DFT results

With r2SCAN+rVV10, we obtain for tetragonal AlKPo2 (I4/mcm) an elastic stiffness constant C11 of 33.4 GPa, an elastic stiffness constant C12 of 14.8 GPa, an elastic stiffness constant C13 of 10.8 GPa, an elastic stiffness constant C33 of 58.7 GPa, an elastic stiffness constant C44 of 15.0 GPa and an elastic stiffness constant C66 of 13.0 GPa.
Calculations on Mg3Mn3(AsO4)4 (P21/c) with r2SCAN+U yield a NN As–O separation of 1.64 Å, a NN Mg–O separation of 1.93 Å and a NN Mn–O separation of 2.06 Å.
With DFT (r2SCAN), we obtain for tetragonal Cu4NiS4 (I-42m) an incompressibility of 86 GPa.
Calculations on monoclinic Cs3O8P2Y (P2_1) with DFT (r2SCAN) yield an effective electron mass at 3° to the a direction of 0.49 m_0, an effective electron mass in the b direction of 0.51 m_0 and an electron effective mass m_e* at 3° from the (001) normal of 0.57 m_0.
Calculations on the 193Ir nuclear gamma resonance (NGR) spectrum of orthorhombic IrPtSi4Y2 (Amm2) with DFT (r2SCAN) yield an isomer shift (IS) at the Ir site relative to Ir metal of 1.05 mm/s.
Calculations on hexagonal B4Co11Er3 (P6/mmm) with DFT (r2SCAN) yield an EFG V_zz (B) of -0.30 ×10²¹ V/m², a boron electric field gradient (EFG) asymmetry parameter of 0.00, a B quadrupolar coupling magnitude of 0.291 MHz and a position of the highest-frequency peak in the boron NQR spectrum of 0.145 MHz.
Calculations on cubic Mg3Sr (Fm-3m) with DFT (r2SCAN) yield a formation enthalpy of -0.01 eV atom⁻¹.
With r2SCAN+rVV10, we obtain for Cs3Bi3USe8 (R-3m) a formation enthalpy of -1.05 eV atom⁻¹.
With DFT (r2SCAN), we obtain for TbRhZn (Pnma) an average QTAIM atomic volume of Tb of 16.8 Å^3, an average QTAIM atomic volume of Rh of 23.4 Å^3 and an average QTAIM atomic volume of Zn of 15.7 Å^3.
Calculations on 75R-CSi with DFT (r2SCAN) yield a formation enthalpy of -0.30 eV atom⁻¹. Experiment gives CSi (F-43m) a formation enthalpy of -73.1 kJ/mol, or -0.379 eV per atom (give or take 0.033, at 298 K).
With r2SCAN + SOC, we obtain for KMgP3O9 (R3) a VB spin splitting of 5 meV and a conduction band spin-splitting energy of 0.00 meV.
With DFT (r2SCAN), we obtain for orthorhombic In9Sr3Zn2 (Immm) a NN Zn–In separation of 2.84 Å, a smallest indium–indium separation d_min of 2.93 Å, a NN Sr–Zn separation of 3.38 Å and a NN Sr–In separation of 3.47 Å.
With r2SCAN+rVV10, we obtain for monoclinic Br4CaGa2 (C2/m) an effective electron mass at 3° to the a direction of 0.24 m_0, an effective electron mass in the b direction of 1.9 m_0 and an electron effective mass m_e* at 3° from the (001) normal of 11 m_0.
With DFT (r2SCAN), we obtain for Li2UHf2Se6 (C2/m) a theoretical band-gap energy (incl. SOC) of 0.00 eV.
Calculations on monoclinic Ca4I4Si (C2/m) with r2SCAN+rVV10 yield a ΔE_hull of 0.0 meV/atom, an atomisation energy per atom of 3.61 eV atom⁻¹, a density of 3.70 g/cm3 and a formation energy with SOC of -1.430 eV atom⁻¹.
With DFT (r2SCAN), we obtain for rhombohedral IrS6Ti3 (R-3) a Ti 3d orbital occupancy per atom of 2.8, an occupied Ti 3d band centre relative to E_F of -3.22 eV, an Ir 5d orbital occupancy per atom of 7.6, an occupied Ir 5d band centre relative to E_F of -3.74 eV, a S 3p orbital occupancy per atom of 4.5 and an occupied S 3p band centre relative to E_F of -4.39 eV.
With DFT (r2SCAN), we obtain for TiPt (P21/m) an EFG V_zz (Ti) of -0.85 ×10²¹ V/m², a titanium electric field gradient (EFG) asymmetry parameter of 0.96, a Ti quadrupolar coupling magnitude of 5.06 MHz and a position of the highest-frequency peak in the titanium NQR spectrum of 0.976 MHz.
Calculations on monoclinic C10H14Cl4 (P2_1) with r2SCAN+rVV10 yield a formation enthalpy of -0.18 eV atom⁻¹.
With hybrid DFT (HSE06), we obtain for tetragonal BiMnO6Rh (P4_2nm) a theoretical direct band gap of 0.61 eV.
With DFT (r2SCAN), we obtain for monoclinic Rh2Y4Zn5 (P2/m) an Y 4d orbital occupancy per atom of 2.3, an occupied Y 4d band centre relative to E_F of -2.12 eV, a Rh 4d orbital occupancy per atom of 8.5, an occupied Rh 4d band centre relative to E_F of -2.58 eV, a Zn 3d orbital occupancy per atom of 10 and an occupied Zn 3d band centre relative to E_F of -7.31 eV.
With r2SCAN+rVV10, we obtain for trigonal AsCsHTl (P3m1) a ΔE_hull of 70 meV/atom, an atomisation energy per atom of 2.40 eV atom⁻¹, a density of 5.54 g/cm3 and a formation energy with SOC of -0.259 eV atom⁻¹.
With r2SCAN + SOC, we obtain for rhombohedral Ru3SiY2 (R-3m) a magnetocrystalline anisotropy coefficient of 2.61 MJ/m³ and a magnetic anisotropy ΔE of 0.56 meV per magnetic atom.
With DFT (r2SCAN), we obtain for CrCoIr2 (Pmm2) a theoretical band-gap energy (incl. SOC) of 0.00 eV.
Calculations on trigonal BaF6MnSn (P3) with r2SCAN+U yield a ΔE_hull of 53 meV/atom, a density of 5.05 g/cm3 and a formation energy with SOC of -3.162 eV atom⁻¹.